Simulation summary

lanthanum diselenide (001) surface (P2_1/c, no. 14), film thickness 12.6 Å
functional: r2SCAN
γ_surf: 0.73 J/m2

Hf4Cu4Sn2Si2As3P (Fmm2, no. 42)
functional: SevenNet-0 (machine-learned potential)
volume per atom: 17.0 Å^3/atom

Zr5FeSb3 (P6_3/mcm, no. 193)
functional: PBEsol
mean density of states in a window of roughly ±0.4 eV centred on EF: 0.723 states/eV per atom
spin polarization around the Fermi energy: -5.18 %
largest on-site spin moment: 1.262 Bohr magnetons

Au2AgSn (P4/mmm, no. 123), point defect Pt_Ag, 1 out of 8
functional: TM
mean density of states in a window of roughly ±0.4 eV centred on EF: 0.306 states/eV per atom

m-gallium monotelluride, 2D slab, 2-layer
functional: PBEsol+D3
E_vac − E_CBM: 3.66 eV

CoRuCu16 (C2/m, no. 12)
functional: MACE-MPA-0 (machine-learned potential)
bulk modulus B: 139 GPa

Sr4Bi2Sb (I-42d, no. 122), point defect Sn_Sb, 1 out of 4
functional: LDA
remark: doubtful: it includes the strain energy of another functional's geometry
substitutional energy: 1.24 eV

monoclinic Cu2SiS3 (010) surface (Cc, no. 9), film thickness 16.6 Å
functional: PBEsol
computed bandgap: 0.69 eV
lab value: bulk Cu2SiS3 (Cc): band gap 2.56 eV (powder)